## MnP-type IrSi (Pnma)
DFT (PBEsol) results
heat of formation: -0.73 eV per atom
experimental value: formation enthalpy -129 kJ/mol

## chalcopyrite CdGeAs2(110) (I-42d), film 4.2 angstroms in thickness
PBEsol+D3(BJ) results
conduction band minimum below the vacuum level: 4.32 eV

## SnPb5Cd2Se2Te6 (Fmmm)
DFT (PBEsol) results
calculated band gap: 0.00 eV

## Ag4K3CsO4 (Imm2)
DFT (PBEsol) results
formation energy referenced to the I4/mmm phases of CsAgO and KAgO: 17.59 meV atom⁻¹

## ZnCdS2(11-20) (P3m1), film 5.9 angstroms in thickness
HSE06@PBE results
calculated band gap: 3.33 eV

## HgPBr (Cm), two-dimensional crystal, layer count 2
DFT-LDA results
calculated band gap: 0.00 eV

## YInGa3Al3N8 (Pm)
optB88-vdW results
remark: doubtful: it includes the strain energy of another functional's geometry
formation energy referenced to the Pm phases of In2Ga3Al3N8 and Y2Ga3Al3N8: 0.796 meV atom⁻¹

## Rh(311) (Fm-3m), film 12.5 angstroms in thickness
DFT (PBE) results
DOS within ~0.2 eV of EF: 1.520 states/eV per atom

## Ag2Au (Cm), v_Ag^× defect (site 2 of 8), 36-atom supercell, Au-rich conditions
DFT (PBEsol) results
energy of formation: 0.85 eV

## AuPd2(001) (Cmcm), film 4.0 angstroms in thickness
MACE-MPA-0 (machine-learned potential) results
γ_surf: 1.27 J m⁻²

## NbHfN2 (P-6m2)
DFT (PBE) results
DOS within ~0.2 eV of EF: 0.350 states/eV per atom
average Fermi velocity: 4.511 10⁵ m/s

## AlInMgO4 (R3m)
SevenNet-l3i5 (machine-learned potential) results
remark: without LO-TO splitting
ω_max(Γ): 670 cm-1

## YLaO3 (P3m1), Pb_Y defect, substitution level 1/6
vdW-DF-cx results
remark: doubtful: it includes the strain energy of another functional's geometry
substitutional energy: 7.29 eV

## Ga2TeSe (P3m1), sheet, 2 layers
r²SCAN+D3(BJ) results
valence band maximum below the vacuum level: 5.19 eV

## face-centered cubic Pd
DFT-LDA results
volume: 14.1 Å³/atom
experimental value: volume 14.75 Å³/atom (diffraction)

## Cu2BaPAs (I4mm), Sb_As defect, substitution level 1/5
optB88-vdW results
DOS within ~0.4 eV of EF: 0.446 states/eV per atom

## AuRbSe (Cmcm), Au_Se^× defect, (100) biaxial strain ε = +1.6%, 24-atom cell, relative to the pure elements
PBE+D3(BJ) results
remark: doubtful: it includes the strain energy of another functional's geometry
energy of formation: 3.17 eV

## Nb4LiNaO10 (C2/m)
DFT (PBEsol) results
remark: doubtful: the cell and its end members may not have kept one structure
formation energy referenced to the Cmmm phases of NaNb2O5 and LiNb2O5: 0.072 meV atom⁻¹

## Ag3Ta (Pm-3m)
DFT (PBE) results
volume: 18.1 Å³/atom

## AuPd(110) (Pm-3m), film 6.8 angstroms in thickness
DFT-LDA results
calculated band gap: 0.00 eV

## Ni2Cu3 (C2/m), (001) surface, 7.9 Å film
DFT-LDA results
remark: doubtful: it includes the strain energy of another functional's geometry
γ_surf: 2.87 J m⁻²

## ZrTiFe2H2 (Amm2)
DFT (PBE) results
magnetization M: 0.09 Bohr magnetons per atom

## Mg6SeSTe4 (C2/m), v_Mg^× defect (site 1 of 2), 36-site supercell, all Δμ = 0 relative to the elemental phases
DFT (r2SCAN) results
remark: doubtful: it includes the strain energy of another functional's geometry
energy of formation: 3.08 eV

## HfMgN2(110) (I-42d), film 3.4 angstroms in thickness
PET-OMat-S (machine-learned potential) results
γ_surf: 1.66 J m⁻²

## Sn2GeSiO8 (P2/m)
DFT (r2SCAN) results
heat of formation: -2.01 eV per atom

## GeSi3 (R3m), v_Si^× defect (next to 3 Ge and 1 Si), +1% equibiaxial strain in (0001) ∥ cubic {111}, supercell size: 52 atoms
DFT (r2SCAN) results
remark: doubtful
total spin magnetic moment of the cell: 0.500 μ_B
maximum local spin moment: 0.043 μ_B

## Al3GaP4 (Cm), (010) surface, 9.6 Å film
DFT (PBE) results
calculated band gap: 1.76 eV

## SnGeF4 (P21)
HSEsol results
calculated Eg^dir: 5.204 eV

## rock-salt RbBr
DFT-LDA results
volume: 37.1 Å³/atom
experimental value: volume 40.65 Å³/atom (diffraction)

## L12 Pt3Cd(111), film 6.9 angstroms in thickness
DFT (PBEsol) results
calculated band gap: 0.00 eV

## VCrAs2 (Pmc21)
rev-vdW-DF2 results
DOS within ~0.4 eV of EF: 0.847 states/eV per atom

## Cd4Te3Se (P6_3mc)
DFT (PBE) results
formation energy referenced to the P63mc phases of CdTe and CdSe: 6.554 meV atom⁻¹